Calculated properties

formula; symmetry; case; method; remark; result; experiment
SnSe2; Ibam; +1% uniaxial strain along [100]; DFT-LDA; -; "strain energy 0.116 meV per atom; σ_uniaxial (tensile > 0) 0.167 GPa"; -
tetragonal BaCu2S2 (barium copper sulfide); I4/mmm; -; AM05; -; "Hill shear modulus 37.68 GPa; Young's modulus E in the Hill approximation 96.82 GPa; second-order elastic constant C11 142.8 GPa; second-order elastic constant C12 32.27 GPa; second-order elastic constant C13 50.50 GPa"; -
L12 Fe3Pt; -; biaxially strained by +2.4% in the (001) plane, cell otherwise fixed; GGA-PBEsol; -; magnetization M 2.14 Bohr magnetons per atom; unstrained Fe3Pt (Cu3Au (L1_2) type, ordered, Pm-3m): saturation moment per atom = 2.2 μB (extrapolated to 0 K, magnetization)
monoclinic ordered In0.2Al0.8Sb; Cm; -; DFT-LDA; -; calculated bandgap 1.08 eV; -
CdI2-type iron(II) bromide; P-3m1; -; rev-vdW-DF2; -; cell volume per atom 24.3 Å³ per atom; volume = 25.63 Å³/atom (293 K, diffraction)
tetragonal Ca2TiSnO6 (calcium titanium tin oxide); I4/m; -; r2SCAN+rVV10; doubtful; m_h* (harmonic average over directions) 2.165 m_0; -
W4MoN5; Cm; +2% uniaxial strain along [100]; GGA-PBE; -; calculated bandgap 0.00 eV; -
monoclinic LuScSi2O7; C2; +1.2% isotropic strain within the (100) plane; GGA-PBEsol; -; "strain energy 2.306 meV per atom; average of the two in-plane principal stresses (tension taken as positive) 2.576 GPa"; -
trigonal Ga8Te2Se3S3; P3m1; -; HSE06@PBE; -; calculated bandgap 0.73 eV; -
orthorhombic Ca2SrTi3O9 (calcium strontium titanium oxide); Amm2; -; mBJ; -; effective mass of electrons 0.90 m_0; -
rhombohedral PbHgS2 (lead mercury sulfide); R-3m; -; AM05; -; formation enthalpy -0.22 eV/atom; -
ZrPdSn; F-43m; -1.5% biaxial strain in the (111) plane; HSE; -; calculated bandgap 0.60 eV; -
orthorhombic tantalum pentoxide; Cmmm; uniaxial [010] strain of +2%, laterally clamped; DFT-LDA; without LO-TO splitting; top zone-centre optical mode 841 1/cm; -
zinc-blende ZnS; F-43m; -; GGA-PBEsol; -; "Hill shear modulus 34.95 GPa; Young's modulus E in the Hill approximation 91.37 GPa; energy relative to the R3m phase -1.96 meV per atom"; shear modulus = 32.3 GPa (sphalerite, isotropic polycrystalline average), Young's modulus = 74.5 GPa (Cleartran grade)
trigonal Cs4Cu6Te5 (cesium copper telluride); P31m; -; GGA-PBE; -; effective mass of electrons 0.51 m_0; -
YAlN2; P3m1; -0.8% biaxial strain in the (0001) plane; GGA-PBEsol; -; ε_zz (z normal to the (0001) plane) 0.930 %; -